{"compound": "MgZn2-type Mg2Ba", "method": "PBEsol", "cell parameter a [Å]": 6.553, "unit-cell edge length c [Å]": 10.44, "ρ_calc [g/cc]": 3.180, "average nearest-neighbor distance ⟨d_NN⟩ [Å]": 3.376, "experiment": "a = 6.67, c = 10.602 Å (293 K, diffraction)"}
{"compound": "SrRh2", "space_group": "Fd-3m", "method": "PBEsol", "cell parameter a [Å]": 7.629, "ρ_calc [g/cc]": 8.778, "average nearest-neighbor distance ⟨d_NN⟩ [Å]": 2.853, "experiment": "a = 7.706 Å (C15), density = 8.605 g/cm³ (Cu2Mg type (C15))"}
{"compound": "antifluorite Li2Se", "space_group": "Fm-3m", "method": "PBEsol", "cell parameter a [Å]": 5.947, "ρ_calc [g/cc]": 2.933, "average nearest-neighbor distance ⟨d_NN⟩ [Å]": 2.575, "experiment": "a = 6.017 Å (295 K), density = 2.83 g/cm³ (fluorite, X-ray)"}
{"compound": "δ-SnAu", "system": "P = 6 GPa", "method": "PBEsol", "cell parameter a [Å]": 4.246, "unit-cell edge length c [Å]": 5.454, "ρ_calc [g/cc]": 12.31, "average nearest-neighbor distance ⟨d_NN⟩ [Å]": 2.766, "smallest first-neighbour distance of tin [Å]": 2.805, "d_max from Sn to its first coordination shell [Å]": 2.805, "experiment": "SnAu (δ, NiAs type, P63/mmc) at ambient pressure: density = 11.74 g/cm³; SnAu (δ, P63/mmc) at ambient pressure: a = 4.323, c = 5.517 Å"}
{"compound": "A15 V3Si", "space_group": "Pm-3n, cubic", "system": "P = 3 GPa", "method": "r2SCAN", "cell parameter a [Å]": 4.655, "ρ_calc [g/cc]": 5.955, "average nearest-neighbor distance ⟨d_NN⟩ [Å]": 2.396, "smallest first-neighbour distance of vanadium [Å]": 2.328, "d_max from V to its first coordination shell [Å]": 2.851, "volumetric strain [%]": -1.419, "experiment": "V3Si (A15, Pm-3n) at ambient pressure: density = 5.7 g/cm³; V3Si (Pm-3n) at ambient pressure: a = 4.723 Å (X-ray diffraction)"}
{"compound": "B19 IrW", "method": "PBEsol", "cell parameter a [Å]": 4.441, "lattice parameter b [Å]": 2.756, "unit-cell edge length c [Å]": 4.807, "ρ_calc [g/cc]": 21.22, "average nearest-neighbor distance ⟨d_NN⟩ [Å]": 2.712, "experiment": "a = 4.452, b = 2.76, c = 4.811 Å (diffraction, on the paper's own axes)"}
{"compound": "Nb", "space_group": "Im-3m, cubic", "method": "PBEsol", "cell parameter a [Å]": 3.271, "ρ_calc [g/cc]": 8.820, "average nearest-neighbor distance ⟨d_NN⟩ [Å]": 2.832, "smallest first-neighbour distance of niobium [Å]": 2.832, "d_max from Nb to its first coordination shell [Å]": 2.832, "experiment": "a = 3.298 Å (body-centred cubic), density = 8.57 g/cm³ (at STP)"}
{"compound": "WMo2Ru", "space_group": "Fm-3m", "method": "PBEsol", "cell parameter a [Å]": 6.222, "ρ_calc [g/cc]": 13.15, "average nearest-neighbor distance ⟨d_NN⟩ [Å]": 2.694}
{"compound": "Na", "space_group": "Im-3m", "method": "PBEsol", "cell parameter a [Å]": 4.174, "ρ_calc [g/cc]": 1.050, "average nearest-neighbor distance ⟨d_NN⟩ [Å]": 3.615, "experiment": "a = 4.291 Å (bcc, 293 K), density = 0.971 g/cm³ (cubic, 298 K)"}
{"compound": "InBNP", "space_group": "P3m1, trigonal", "method": "r2SCAN", "cell parameter a [Å]": 3.358, "unit-cell edge length c [Å]": 5.687, "ρ_calc [g/cc]": 5.100, "average nearest-neighbor distance ⟨d_NN⟩ [Å]": 1.821}
{"compound": "AuBaSb", "space_group": "P63/mmc, hexagonal", "method": "PBEsol", "cell parameter a [Å]": 4.749, "unit-cell edge length c [Å]": 9.220, "ρ_calc [g/cc]": 8.413, "average nearest-neighbor distance ⟨d_NN⟩ [Å]": 3.022, "experiment": "a = 4.75, c = 9.327 Å (synchrotron powder X-ray diffraction)"}
{"compound": "L11 CuPt", "method": "PBEsol", "cell parameter a [Å]": 2.705, "unit-cell edge length c [Å]": 12.70, "ρ_calc [g/cc]": 16.02, "average nearest-neighbor distance ⟨d_NN⟩ [Å]": 2.630, "smallest first-neighbour distance of copper [Å]": 2.630, "d_max from Cu to its first coordination shell [Å]": 2.705, "experiment": "a = 2.7, c = 12.9 Å (L1_1 (rhombohedral, ordered)); CuPt (rhombohedral mineral, R-3m): density = 15.63 g/cm³ (calculated from X-ray cell)"}
{"compound": "hexagonal CdS", "system": "P = 3 GPa", "method": "PBEsol", "cell parameter a [Å]": 4.069, "unit-cell edge length c [Å]": 6.627, "ρ_calc [g/cc]": 5.050, "average nearest-neighbor distance ⟨d_NN⟩ [Å]": 2.488, "smallest first-neighbour distance of sulfur [Å]": 2.488, "d_max from S to its first coordination shell [Å]": 2.493, "experiment": "CdS (P63mc) at ambient pressure: density = 4.82 g/cm³ (300 K); CdS (wurtzite, P63mc) at ambient pressure: a = 4.16, c = 6.756 Å"}
{"compound": "CaZn2Sb2", "space_group": "P-3m1", "system": "+2% biaxial strain in the (0001) plane", "method": "r2SCAN", "cell parameter a [Å]": 4.530, "unit-cell edge length c [Å]": 7.360, "ρ_calc [g/cc]": 5.261, "average nearest-neighbor distance ⟨d_NN⟩ [Å]": 2.828, "smallest first-neighbour distance of zinc [Å]": 2.726, "d_max from Zn to its first coordination shell [Å]": 2.775, "experiment": "unstrained CaZn2Sb2 (P-3m1): a = 4.441 Å"}
{"compound": "rock-salt BaS", "system": "under biaxial strain of +0.75% in the (111) plane", "method": "r2SCAN", "cell parameter a [Å]": 6.440, "ρ_calc [g/cc]": 4.214, "average nearest-neighbor distance ⟨d_NN⟩ [Å]": 3.220, "smallest first-neighbour distance of sulfur [Å]": 3.220, "d_max from S to its first coordination shell [Å]": 3.220, "strain perpendicular to the (111) plane [%]": -0.700, "experiment": "unstrained BaS (Fm-3m): density = 4200 kg/m³ (298 K); unstrained BaS (face-centered cubic, Fm-3m): a = 6.37 Å"}
{"compound": "B2 AuZn", "space_group": "Pm-3m", "system": "+1% uniaxial strain along [111]", "method": "PBEsol", "cell parameter a [Å]": 3.133, "ρ_calc [g/cc]": 14.17, "average nearest-neighbor distance ⟨d_NN⟩ [Å]": 2.705, "smallest first-neighbour distance of gold [Å]": 2.705, "d_max from Au to its first coordination shell [Å]": 2.736, "strain averaged over the two transverse directions [%]": -0.292, "experiment": "unstrained AuZn (Pm-3m): a = 3.19 Å (diffraction)"}